DFT results

Within PET-MAD-S 1.6 (machine-learned potential), a sheet of HfSeTe is found to have a formation energy from the elements of -1.2 eV atom⁻¹.
Within GW (G0W0 from PBE), NaBiSn2O6 (P4mm) is found to have a theoretical minimum direct energy gap of 2.918 eV.
tolbachite (CuCl2) (C2/m) (+1.5% shear strain between [100] and [010]) was studied in DFT-PBEsol, where its magnetic moment per atom equals 0.0 μB per atom.
Within DFT-PBE, trigonal Te (P3121) (-2.25% uniaxial strain along [11-20]) (remark: doubtful: the gap is so narrow that the bands may be crossed or inverted) is found to have a theoretical band gap Eg of 0.1 eV. Experimentally, unstrained Te (P3221) has a band gap of 0.33 eV (single crystal, 10 K, absorption edge fitted with exciton theory).
Ir2PtCuAl8 (C222) was studied in DFT-PBEsol (remark: doubtful: the average over energy may be far from the value at the Fermi level itself, and can even change the other way), where its DOS within ~0.4 eV of EF equals 0.426 states/eV per atom.
the manganese ruthenium oxide Mn2RuO4 (No. 64) was studied in PBE+U, where its volume equals 12 A^3/atom.
the scandium indium aluminum nitride Sc2InAlN4 (No. 12) was studied in PET-OMat-S (machine-learned potential), where its compression modulus equals 193 GPa.
Within DFT-r2SCAN, a two-dimensional crystal of Re3Se5Te is found to have a mean nearest-neighbour (NN) spacing of 2.516 Å, a vertical distance between the top and bottom atoms of 3.540 Å, an a-axis lattice constant of 3.307 Å, a cell parameter along the b axis of 17.73 Å and an avg. NN distance at the Re site (6 neighbors) of 2.559 Å.
the zinc tungsten oxide ZnWO4 (No. 13) (+2% uniaxial strain along [010]) was studied in SevenNet-l3i5+D3(BJ) (machine-learned potential), where its strain energy Es equals 1.799 meV atom⁻¹ and its applied uniaxial stress (σ > 0 for tension) equals 2.517 GPa.
Ga3InS2Se2 (No. 156) (+3% uniaxial strain along [1-100]) was studied in PBE+D3(BJ), where its volume equals 25 A^3/atom.
the tungsten iron nickel phosphide W4FeNiP6 (No. 12) was studied in DFT-PBE, where its volume equals 14 A^3/atom.
CrNSiTi (No. 160) (+1% biaxial strain in the (0001) plane) was studied in DFT-PBEsol, where its DOS within ~0.2 eV of EF equals 0.916 states/eV per atom, its Fermi-surface average of vF equals 2.174 10⁵ m/s, its spin polarisation near the Fermi level equals 1.94 %, its maximum local spin moment equals 0.530 μB, its strain energy Es equals 1.477 meV atom⁻¹ and its mean in-plane stress σ∥ (positive = tensile) equals 2.546 GPa.
Within DFT-PBEsol, the copper indium selenide CuInSe2 (No. 160) (+1% uniaxial strain along [11-20]) is found to have a DOS within ~0.2 eV of EF of 0.128 states/eV per atom, a strain energy Es of 0.412 meV atom⁻¹ and an applied uniaxial stress (σ > 0 for tension) of 0.565 GPa.
Within PBE+D3, HgSn3 (P63/mmc) is found to have a volume of 27 A^3/atom.
the lead tin bromide PbSnBr4 (No. 166) was studied in rev-vdW-DF2, where its compression modulus equals 16 GPa.
O4SiSn (No. 65) (+1.8% shear strain between [100] and [001]) was studied in r2SCAN+D3(BJ), where its theoretical minimum direct energy gap equals 2.582 eV.